DFT results

## barium manganese arsenide [#139]
r2SCAN+rVV10 results
theoretical band gap: 0.5 eV
observed: band gap = 0.86 eV (single crystal, infrared transmission)

## CuAl2-type dimanganese boride
PBE+D3 results
remark: in its own antiferromagnetic order
net magnetization: 0.0 μB/atom

## CoGa3 [P42/mnm]
vdW-DF-cx results
net magnetization: 0.0 μB/atom

## pentatitanium trisilicide [#193]
revPBE results
net magnetization: 0.0 μB/atom

## CdCl2-type cobalt chloride
vdW-DF2 results
remark: in its own antiferromagnetic order
net magnetization: 0.0 μB/atom

## Cs2Cd3Te4 [#72]
r2SCAN-L results
V/N: 39 Å^3/atom
observed: volume = 37.08 Å³/atom (diffraction)

## Zr5Pb3 [#193]
BEEF-vdW, with its ensemble's spread results
formation energy: -0.2 eV/atom
observed: formation enthalpy = -404 kJ/mol (give or take 0.032, by direct synthesis calorimetry)

## ZnTe [F-43m], on the r2SCAN+rVV10 structure
G0W0 from HSE06 results
theoretical band gap: 2.8 eV
observed: band gap = 2.25 eV (sphalerite, at Γ)